DFT results

Calculations on HgCs2Te2 in No. 139 with r2SCAN+rVV10 shifted to the HSE06 gap yield a refractive index perpendicular to the c axis at 589 nm of 1.88 and a refractive index n in the crystallographic c direction at λ = 589 nm of 2.62.
With r2SCAN+U shifted to the HSE06 gap, we obtain for Ti19O30 in No. 1 a refractive index (589 nm, 27° from c) of 2.79, a n(589 nm) at 30° from the b axis of 2.73 and a n(589 nm) at 24° from the a axis of 3.09.
Calculations on Y4Pd12Si in Im-3m with r²SCAN yield a real part of the dielectric function at 633 nm of 8.1 and an imaginary dielectric function ε_2(633 nm) of 23.
Calculations on Os3YRb2O12 in No. 166 with r²SCAN yield a V/N of 15.6 Å³ per atom.
With r2SCAN+rVV10, we obtain for Ca6Sb2AsP in No. 14 a magnitude of e²qQ/h at the As site of 30.5 MHz, a highest nuclear quadrupole resonance frequency of arsenic of 17.5 MHz, a zz component of the P electric-field-gradient tensor in its principal axis system of -1.58 ×10²¹ V/m² and an asymmetry parameter of the electric field gradient at P of 0.99.
With r2SCAN+rVV10, we obtain for BeErRbSe3 in No. 63 a magnitude of e²qQ/h at the Be site of 0.460 MHz and a highest nuclear quadrupole resonance frequency of beryllium of 0.239 MHz.
With r²SCAN, we obtain for Al2PdIrNi2Ti2 in No. 115 a K_0 of 190 GPa.
Experimentally, AgZr (P4/nmm) has a volume of 19.85 Å³/atom (diffraction). With r²SCAN, we obtain for B11 AgZr in No. 129 a V/N of 20.0 Å³ per atom.
With r²SCAN, we obtain for La2TaNbN5 in Cmc21 a La 5d partial density of states at the Fermi level per eV per La atom of 0.20, a La 4f partial density of states at the Fermi level per eV per La atom of 0.082, a Ta 5d partial density of states at the Fermi level per eV per Ta atom of 0.65, a Nb 4d partial density of states at the Fermi level per eV per Nb atom of 0.96 and a N 2p partial density of states at the Fermi level per eV per N atom of 0.093.
Calculations on RuFeTaSc in No. 216 with r²SCAN yield a ΔE_f of -0.32 eV atom⁻¹.
Calculations on LiKF2 in No. 129 with HSE yield a calculated band gap of 8.90 eV.
Calculations on Zn8CaSr3 in No. 160 with r²SCAN yield a 3d-projected electron count per Zn site in the occupied bands of 10 and a DOS-weighted average of E − E_F over occupied Zn 3d states of -7.22 eV.
With r2SCAN+rVV10, we obtain for InScMnTe3 in No. 63 an E above hull of 37 meV/atom, a crystal binding energy relative to isolated atoms of 3.80 eV atom⁻¹, a volumetric mass density of 5.69 g/cm^3 and a formation energy per atom including spin-orbit coupling of -0.820 eV atom⁻¹.
With r²SCAN, we obtain for FeRhIr2 in I-4m2 a Fe-projected spin moment magnitude from a calculation with spin-orbit coupling of 3.22 μB.
Calculations on Li5CuS3 in C2/c with r²SCAN yield a calculated band gap of 2.57 eV.
Calculations on BaAuSi3 in I4mm with r²SCAN yield a ΔE_f of -0.38 eV atom⁻¹.
Calculations on Ga2AuIrCa in No. 129 with r²SCAN yield a volume-normalised absorption cross-section of a small spherical particle in water over 400–700 nm of 21 μm²/μm³ and a volume-normalised absorption cross-section of a small spherical particle in water over 700–1350 nm of 4.4 μm²/μm³.
Calculations on RbSeH·H2O in Cmc21 with r2SCAN+rVV10 yield a ΔE_f of -0.93 eV atom⁻¹.
Calculations on Zr2Au3 in I4/mmm with r²SCAN yield a L* of 73, a CIE a* of 4, a color parameter b* of 1 and a C* value in CIELAB color space of 4.
With r²SCAN, we obtain for La2IrPd3In2 in P3m1 a ρλ along the worst axis of 32.4 ×10⁻¹⁶ Ω m².
Calculations on Al2BiAs in I-42d with r2SCAN+rVV10 yield an energy separation between the two highest valence bands of 0.04 eV.
With r2SCAN shifted to the HSE06 gap, we obtain for ZnCePN in No. 166 a refractive index perpendicular to the c axis at 589 nm of 4.46 and a refractive index n in the crystallographic c direction at λ = 589 nm of 5.26.
With r²SCAN, we obtain for Al7Pd2Y3 in No. 166 a DOS at E_F of 0.44 per eV per atom.
Calculations on Na2GeSe3 in No. 14 with r2SCAN+rVV10 yield a Ge–Se nearest-neighbor distance of 2.32 Å and a Na–Se nearest-neighbor distance of 2.91 Å.